Computed values

Q: What does DFT (PBEsol) give for In3AlO6 [P-6m2] (+1.6% axial strain in the [11-20] direction)?
A: The calculated energy band gap is 1.18 eV.

Q: What does PBEsol+DMFT give for BaIr2Ru [R3m]?
A: The largest persistent d-electron local moment in the paramagnet is 0.321 μ_B, the max. instantaneous d moment is 1.575 μ_B and the mass enhancement m*/m is 1.161.

Task: estimate the DFT (PBEsol) result for Cu3VS2Te2 [Cmm2].
Answer: orientationally averaged effective hole mass (harmonic average) 0.400 m₀

Task: estimate the DFT (r2SCAN) result for ZrAgCuSn [F-43m] (at the lattice parameters of ZrRhCuSn).
Answer: density of states N(E) averaged over approximately EF ± 0.2 eV 0.416 states/eV per atom and average Fermi velocity 4.939 10⁵ m/s

Q: What does DFT (PBEsol) give for BaAu2SiTe3Se [P1] (-1.6% uniaxial strain along [100])?
A: The V/N is 29.6 Å^3/atom.

Task: estimate the PET-OMat-S (machine-learned potential) result for Rb2LiBi [Cmcm].
Answer: V/N 42.7 Å^3/atom

Q: What does vdW-DF3-opt1 give for Cs3RbTe2 [P-4m2] (+1.5% biaxial strain in (001), no Poisson relaxation)?
A: The calculated energy band gap is 1.63 eV.

Q: What does optPBE-vdW give for Ga2AlAs2P [Cm]?
A: The V/N is 22.9 Å^3/atom.

Task: estimate the DFT (PBEsol) result for YCuTe2O8 [P-1] (on the lattice of YCuW2O8) (remark: without LO-TO splitting).
Answer: maximum zone-center phonon frequency (no LO-TO splitting) 761 cm-1

Task: estimate the DFT (PBEsol) result for NaCdP [F-43m].
Answer: enthalpy of formation -0.28 eV per atom

Task: estimate the optB88-vdW result for Ga3AlPAs3 [P3m1].
Answer: V/N 23.2 Å^3/atom

Q: What does DFT-LDA give for Ag2In2SeSTe2 [P1]?
A: The enthalpy of formation is -0.31 eV per atom.

Q: What does DFT (r2SCAN) give for CoSi [Pnma] (+1% axial strain in the [010] direction)?
A: The lowest q = 0 optical phonon frequency ν_opt (minus sign if imaginary) is 154.6 cm-1.

Q: What does vdW-DF2 give for La3Hf2ScGa6 [Cmmm]?
A: The V/N is 24.1 Å^3/atom.

Q: What does DFT (r2SCAN) give for Ir2NiCuAl4 [Cmmm]?
A: The calculated energy band gap is 0.00 eV.

Q: What does PET-OMat-S (machine-learned potential) give for Co3IrGeSi3 [R3]?
A: The V/N is 12.0 Å^3/atom.

Q: What does r2SCAN+rVV10 give for InGeTe [R-3m]?
A: The density is 5.606 g cm⁻³, the mean NN distance is 2.657 Å, the a is 4.190 Å, the unit-cell edge length c is 36.82 Å and the Ge-site bond length averaged over the 4 nearest neighbours is 2.558 Å.

Task: estimate the rigid-ion Morse (force field) result for Mg4SnSiO8 [I-4] (remark: without LO-TO splitting).
Answer: maximum zone-center phonon frequency (no LO-TO splitting) 839 cm-1

Q: What does DFT-LDA give for tetragonal MoGe2 (-3.6% axial strain in the [100] direction)?
A: The V/N is 14.5 Å^3/atom.
Experiment gives unstrained MoGe2 (Pnma) a volume of 15.65 Å³/atom (diffraction).

Task: estimate the DFT (PBEsol) result for TiPd [P4/nmm].
Answer: c-axis resistivity scaling figure of merit (ρ0λ) 16.07 10⁻¹⁶ Ω m²

Task: estimate the DFT (r2SCAN) result for BaCu2SiSe2Te2 [C2].
Answer: average electron effective mass 0.49 m₀

Q: What does DFT (PBEsol) give for SnGe3S8 [P1]?
A: The static dielectric constant is 9.9.

Q: What does DFT-LDA give for Sn3Ge2S10 [P-3m1] (under biaxial strain of -0.8% in the (0001) plane)?
A: The calculated energy band gap is 0.49 eV.

Q: What does PBEsol+DMFT give for Ni5Ge [Cmmm] (on the lattice of Ni5Si)?
A: The largest persistent d-electron local moment in the paramagnet is 0.157 μ_B, the max. instantaneous d moment is 1.014 μ_B and the mass enhancement m*/m is 1.673.